Calculated properties

When triclinic Cr3O8 (space group P-1, #2) is calculated with r2SCAN+U, the largest atomic magnetic moment is 1.62 μ_B, the magnetization is 0.00 T and the energetic preference for ferromagnetism over the lowest-lying alternative ordering is -6.4 meV per magnetic atom.

We ran r2SCAN on rhombohedral CsRbCo2O5 (space group R3, #146) and found that its largest atomic magnetic moment is 2.64 μ_B, its magnetization is 0.00 T and its energetic preference for ferromagnetism over the lowest-lying alternative ordering is -576 meV per magnetic atom.

We ran r2SCAN on CrS (space group Cmcm) and found that its largest atomic magnetic moment is 3.31 μ_B, its magnetization is 0.00 T, its abs(P(EF)) is 0.0 % and its energetic preference for ferromagnetism over the lowest-lying alternative ordering is -71 meV per magnetic atom. In the lab, CrS (monoclinic, C2/c) shows an ordered moment of 3.4 μB (for Cr, neutron diffraction).

When LuNi2 (space group Imma) is calculated with r2SCAN, the largest atomic magnetic moment is 0.30 μ_B, the magnetization is 0.12 T, the abs(P(EF)) is 33 % and the energetic preference for ferromagnetism over the lowest-lying alternative ordering is 5 meV per magnetic atom.

We ran r2SCAN on rhombohedral Ti2Fe3Sb2 (space group R3m, #160) and found that its largest atomic magnetic moment is 1.53 μ_B, its magnetization is 0.00 T, its abs(P(EF)) is 0.0 % and its energetic preference for ferromagnetism over the lowest-lying alternative ordering is -37 meV per magnetic atom.

We ran r2SCAN on Na2HgF6 (space group P-31m) and found that its largest atomic magnetic moment is 0.60 μ_B, its magnetization is 0.00 T and its energetic preference for ferromagnetism over the lowest-lying alternative ordering is -5 meV per magnetic atom.

When monoclinic Cs3Fe4S6 (space group C2/m, #12) is calculated with r2SCAN, the largest atomic magnetic moment is 3.38 μ_B, the magnetization is 0.00 T and the energetic preference for ferromagnetism over the lowest-lying alternative ordering is -199 meV per magnetic atom.

When monoclinic FeNbBr6 (space group C2/m, #12) is calculated with r2SCAN+U (remark: the magnetic order is undecided), the largest atomic magnetic moment is 3.66 μ_B, the magnetization is 0.23 T and the energetic preference for ferromagnetism over the lowest-lying alternative ordering is 0.2 meV per magnetic atom.

We ran r2SCAN on LiLu2RuO6 (space group P21/c) and found that its largest atomic magnetic moment is 1.55 μ_B, its magnetization is 0.00 T and its energetic preference for ferromagnetism over the lowest-lying alternative ordering is -21 meV per magnetic atom.

We ran PBE on BeAlVO4 (space group C2/m) and found that its largest atomic magnetic moment is 1.44 μ_B, its magnetization is 0.00 T, its abs(P(EF)) is 0.0 % and its energetic preference for ferromagnetism over the lowest-lying alternative ordering is -2 meV per magnetic atom.

We ran r2SCAN+rVV10 on rhombohedral La2MnC6Sb (space group R3m, #160) and found that its largest atomic magnetic moment is 3.59 μ_B, its magnetization is 0.00 T, its abs(P(EF)) is 0.0 % and its energetic preference for ferromagnetism over the lowest-lying alternative ordering is -68 meV per magnetic atom.

We ran r2SCAN on orthorhombic CeNiGa2 (space group Cmmm, #65) and found that its largest atomic magnetic moment is 0.79 μ_B, its magnetization is 0.00 T, its abs(P(EF)) is 0.0 % and its energetic preference for ferromagnetism over the lowest-lying alternative ordering is -4 meV per magnetic atom.

We ran r2SCAN on monoclinic K2LiFe3Se4 (space group P2, #3) and found that its largest atomic magnetic moment is 3.23 μ_B, its magnetization is 0.00 T and its energetic preference for ferromagnetism over the lowest-lying alternative ordering is -30 meV per magnetic atom.

We ran r2SCAN+rVV10 on hexagonal Nb2NS2 (space group P63/mmc, #194) and found that its largest atomic magnetic moment is 0.14 μ_B, its magnetization is 0.10 T, its abs(P(EF)) is 55 % and its energetic preference for ferromagnetism over the lowest-lying alternative ordering is 11 meV per magnetic atom.

We ran r2SCAN on tetragonal TiMnPd2 (space group P4/mmm, #123) and found that its largest atomic magnetic moment is 3.76 μ_B, its magnetization is 0.55 T, its abs(P(EF)) is 91 % and its energetic preference for ferromagnetism over the lowest-lying alternative ordering is 140 meV per magnetic atom.

When cubic GdMg3 (space group Fm-3m, #225) is calculated with r2SCAN+rVV10, the largest atomic magnetic moment is 7.43 μ_B, the magnetization is 0.00 T, the abs(P(EF)) is 0.0 % and the energetic preference for ferromagnetism over the lowest-lying alternative ordering is -91 meV per magnetic atom.

We ran PBE on orthorhombic La2Cu2O5 (space group Pbam, #55) and found that its largest atomic magnetic moment is 0.32 μ_B, its magnetization is 0.00 T and its energetic preference for ferromagnetism over the lowest-lying alternative ordering is -18 meV per magnetic atom.

When hexagonal Co3Zn (space group P63/mmc, #194) is calculated with PBE, the largest atomic magnetic moment is 1.63 μ_B, the magnetization is 1.18 T, the abs(P(EF)) is 82 % and the energetic preference for ferromagnetism over the lowest-lying alternative ordering is 81 meV per magnetic atom.

We ran r2SCAN+U on monoclinic Ni3Sc2O6 (space group C2/m, #12) and found that its largest atomic magnetic moment is 1.68 μ_B, its magnetization is 0.00 T and its energetic preference for ferromagnetism over the lowest-lying alternative ordering is -2 meV per magnetic atom.

When orthorhombic Sr2CuTcO5 (space group Pmmm, #47) is calculated with r2SCAN, the largest atomic magnetic moment is 1.35 μ_B, the magnetization is 0.00 T, the abs(P(EF)) is 0.0 % and the energetic preference for ferromagnetism over the lowest-lying alternative ordering is -317 meV per magnetic atom.

We ran r2SCAN on tetragonal Li2ThRe2O7 (space group I4/mmm, #139) and found that its largest atomic magnetic moment is 1.14 μ_B, its magnetization is 0.00 T and its energetic preference for ferromagnetism over the lowest-lying alternative ordering is -134 meV per magnetic atom.

We ran r2SCAN on cubic FeTe2 (space group Pa-3, #205) (remark: the magnetic order is undecided) and found that its largest atomic magnetic moment is 3.18 μ_B, its magnetization is 0.00 T and its abs(P(EF)) is 0.0 %.

When Zn4FeGaO7 (space group P3m1) is calculated with r2SCAN+U, the largest atomic magnetic moment is 3.72 μ_B, the magnetization is 0.00 T and the energetic preference for ferromagnetism over the lowest-lying alternative ordering is -264 meV per magnetic atom.

We ran r2SCAN on Cs2NiO2 (space group I4/mmm) and found that its largest atomic magnetic moment is 1.27 μ_B, its magnetization is 0.00 T and its energetic preference for ferromagnetism over the lowest-lying alternative ordering is -5 meV per magnetic atom.

We ran HSE06 on orthorhombic Gd2S3 (space group Pnma, #62) and found that its largest atomic magnetic moment is 7.00 μ_B, its magnetization is 0.00 T and its energetic preference for ferromagnetism over the lowest-lying alternative ordering is -1 meV per magnetic atom.

We ran r2SCAN+U+rVV10 on monoclinic Cs3Fe2Cl9 (space group C2/m, #12) and found that its largest atomic magnetic moment is 3.95 μ_B, its magnetization is 0.00 T and its energetic preference for ferromagnetism over the lowest-lying alternative ordering is -92 meV per magnetic atom. In the lab, Cs3Fe2Cl9 (hexagonal, P63/mmc) shows an ordered moment of 4.23 μB (for Fe, 1.6 K, powder neutron diffraction).

When 4H-SrMnO3 (space group P63/mmc, #194) is calculated with HSE06, the largest atomic magnetic moment is 2.53 μ_B, the magnetization is 0.00 T and the energetic preference for ferromagnetism over the lowest-lying alternative ordering is -78 meV per magnetic atom. Experiment gives SrMnO3 (cubic perovskite, Pm-3m) an ordered moment of 2.6 μB (for Mn).

We ran r2SCAN+U on monoclinic AgCuMnO4 (space group P2/m, #10) (remark: the magnetic order is undecided) and found that its largest atomic magnetic moment is 2.63 μ_B, its magnetization is 0.00 T, its abs(P(EF)) is 0.0 % and its energetic preference for ferromagnetism over the lowest-lying alternative ordering is -1 meV per magnetic atom.

We ran r2SCAN on tetragonal NaBiV2O6 (space group P4mm, #99) and found that its largest atomic magnetic moment is 0.79 μ_B, its magnetization is 0.21 T, its abs(P(EF)) is 100 % and its energetic preference for ferromagnetism over the lowest-lying alternative ordering is 5.8 meV per magnetic atom.

When orthorhombic CdFeO3 (space group Pnma, #62) is calculated with r2SCAN (remark: the magnetic order is undecided), the largest atomic magnetic moment is 3.19 μ_B, the magnetization is 0.00 T, the abs(P(EF)) is 0.0 % and the energetic preference for ferromagnetism over the lowest-lying alternative ordering is -2.1 meV per magnetic atom.

When pseudobrookite CoTi2O5 is calculated with r2SCAN+rVV10, the largest atomic magnetic moment is 2.47 μ_B, the magnetization is 0.00 T and the energetic preference for ferromagnetism over the lowest-lying alternative ordering is -24 meV per magnetic atom.

When LiCoAsO4 (space group Pnma) is calculated with r2SCAN+U, the largest atomic magnetic moment is 2.62 μ_B, the magnetization is 0.00 T and the energetic preference for ferromagnetism over the lowest-lying alternative ordering is -12 meV per magnetic atom.